First-principles data

ordered PbSe0.5Te0.5 [R-3m] (pressurized to 2 GPa) was studied in DFT (PBEsol) (remark: without LO-TO splitting), where its ω_max(Γ) equals 130 cm^-1.
rock-salt cesium iodide (+3% (001) biaxial strain) was studied in DFT (PBEsol) (remark: without LO-TO splitting), where its ω_max(Γ) equals 67 cm^-1. In the lab, unstrained CsI (Pm-3m) shows a highest zone-centre phonon of 63.7 cm⁻¹ (give or take 1.7).
berndtite (tin disulfide) [P-3m1] (-3.6% equibiaxial strain in (0001), other strain components zero) was studied in PBE+D3(BJ) (remark: without LO-TO splitting), where its ω_max(Γ) equals 361 cm^-1. When unstrained SnS2 (P-3m1) is measured, the highest zone-centre phonon is 339 cm⁻¹ (single crystal, room-temperature far-infrared reflectivity).
Within PBE+D3(BJ), HgZnAsI [P3m1] (remark: without LO-TO splitting) is found to have an ω_max(Γ) of 233 cm^-1.